{"compound": "GeBi4Te7", "space_group": "P-3m1", "system": "-2.4% uniaxial strain along [11-20], other dimensions held", "method": "DD-r2SCANH", "computed E_g [eV]": 0.8, "observed": "unstrained GeBi4Te7 (layered, alternating Bi2Te3 quintuple and GeBi2Te4 septuple layers, PbBi4Te7 type, P-3m1): band gap = 0.17 eV (single crystal, 23 K, ARPES)"}
{"compound": "RbHI2", "space_group": "C2/c", "method": "DD-r2SCANH", "computed E_g [eV]": 6.2}
{"compound": "AgAu2Zn", "space_group": "P4/mmm, #123", "system": "at 12 gigapascals", "method": "HSE06", "computed E_g [eV]": 0.0}
{"compound": "chalcostibite copper antimony disulphide", "system": "-1.5% biaxial (001) strain at constant perpendicular cell length", "method": "HSE06", "computed E_g [eV]": 1.7, "observed": "CuSbS2 (Pnma): optical gap = 1.5 eV (surface oxidised to antimony oxide, optical measurements)"}
{"compound": "GaIn2N3", "space_group": "P-3m1, #164", "system": "(0001) in-plane biaxial strain of -1%", "method": "LDA", "computed E_g [eV]": 0.4}
{"compound": "Rh3P2", "space_group": "P-4m2", "method": "HSEsol", "computed E_g [eV]": 0.0}
{"compound": "OPdTi2Zr", "space_group": "I4/mcm, #140", "method": "PBEsol+DMFT", "computed E_g [eV]": 0.0}
{"compound": "Cd2ZnSTe2", "space_group": "Imm2", "method": "GW (G0W0@HSE06)", "computed E_g [eV]": 1.7}
{"compound": "NiWO4", "space_group": "P2/c", "method": "HSE06", "remark": "not the ground state", "computed E_g [eV]": 3.6, "observed": "band gap = 2.97 eV (wolframite)"}
{"compound": "RhNi2Al3", "space_group": "P-3m1", "method": "HSE03", "computed E_g [eV]": 0.0}
{"compound": "AsBi2ScSe4Te2", "space_group": "Cm, #8", "method": "HSE06+D3(BJ)", "computed E_g [eV]": 0.9}
{"compound": "calcite-type scandium orthoborate", "space_group": "R-3c, #167", "method": "LDA", "computed E_g [eV]": 4.3}
{"compound": "AlCo2NiPt2", "space_group": "P4mm, #99", "method": "PBEsol", "computed E_g [eV]": 0.0}
{"compound": "AgAlCl6Cs2", "space_group": "Fm-3m, #225", "method": "HSE06", "computed E_g [eV]": 3.8}
{"compound": "Ga2AsP", "space_group": "P-4m2", "system": "3 + 3 superlattice", "method": "HSE06", "computed E_g [eV]": 2.0, "observed": "Ga2AsP (alloy, F-43m): band gap = 2.0 eV (300 K)"}
{"compound": "Br6PdSe2", "space_group": "P-1, #2", "system": "at 4 gigapascals", "method": "rev-vdW-DF2", "computed E_g [eV]": 0.7}